SevenNet-l3i5+D3(BJ) (machine-learned potential) predicts that tetragonal PbTiO3 (P4mm) has a volume per atom of 13 Å^3/atom. Measurements on PbTiO3 (P4mm) find a volume of 12.68 Å³/atom (298 K, diffraction).
r2SCAN+D3(BJ) predicts that ordered Hf0.2Ti0.8S0.8Se1.2 (P3m1, No. 156) has a volume per atom of 21 Å^3/atom.
PBEsol predicts that ordered Rb0.5K2.5P (P3m1, No. 156) (ε_biax = +0.75% in the (0001) plane) has a volume per atom of 35 Å^3/atom.
r²SCAN predicts that MgZnO2 (Pmmn) has a volume per atom of 10 Å^3/atom.
BEEF-vdW predicts that Ni8AgAu (P2/m, No. 10) has a volume per atom of 13 Å^3/atom.
r²SCAN gives BaBi (P-6m2, No. 187) a volume per atom of 46 Å^3/atom.
PBEsol predicts that ScZrRu2 (Fm-3m) has a volume per atom of 16 Å^3/atom.
PET-OMat-S+D3(BJ) (machine-learned potential) predicts that AsOF (P2_1, No. 4) has a volume per atom of 17 Å^3/atom.
PBEsol gives InGa5P5Sb (P3m1, No. 156) (ε_biax = +1.2% in the (0001) plane) a volume per atom of 23 Å^3/atom.
r²SCAN predicts that YNiCuSi2 (I-4m2, No. 119) has a volume per atom of 15 Å^3/atom.
HSE06 predicts that Pb3Hg2ZnS6 (P3m1, No. 156) has a volume per atom of 29 Å^3/atom.
PET-OMAD-S (machine-learned potential) gives Li3SbSe4 (I-42m, No. 121) a volume per atom of 25 Å^3/atom.
PET-OMAD-S+D3(BJ) (machine-learned potential) gives Zn2STe (P-4m2) (-1.6% uniaxial strain along [001]) a volume per atom of 23 Å^3/atom.
PET-OMAD-S (machine-learned potential) predicts that RbNaAuAs (Ama2) has a volume per atom of 28 Å^3/atom.
GFN1-xTB (tight binding) gives C3Ge3Si2 (Pmm2, No. 25) a volume per atom of 15 Å^3/atom.
PET-OMat-S (machine-learned potential) gives BaMg2Sb2 (P-3m1, No. 164) a volume per atom of 33 Å^3/atom. As measured, BaMg2Sb2 (P-3m1) has a volume of 31.92 Å³/atom (diffraction).
WC gives HfNb3Si2C6 (P3m1) a volume per atom of 13 Å^3/atom.
r²SCAN predicts that YAl2GaN4 (Pm) has a volume per atom of 12 Å^3/atom.
r²SCAN gives Zr2TiNiSi4 (Pm, No. 6) a volume per atom of 15 Å^3/atom.
r2SCAN+D3(BJ)-ATM predicts that Ba3Sc2Cu2O5S2 (I4/mmm, No. 139) (ε_[001] = -1.5%, uniaxial) has a volume per atom of 16 Å^3/atom.
r²SCAN gives ordered AlP0.2As0.2Sb0.6 (Imm2, No. 44) (pressure: 3 GPa) a volume per atom of 25 Å^3/atom.
HSE06+D3(BJ) predicts that Sr2K3TlO4 (Cm, No. 8) has a volume per atom of 20 Å^3/atom.
HSE06 predicts that Sc4Se3STe2 (C2) (-2% biaxial strain in the (010) plane) has a volume per atom of 26 Å^3/atom.
BEEF-vdW gives Ta5W (P2/m, No. 10) a volume per atom of 18 Å^3/atom.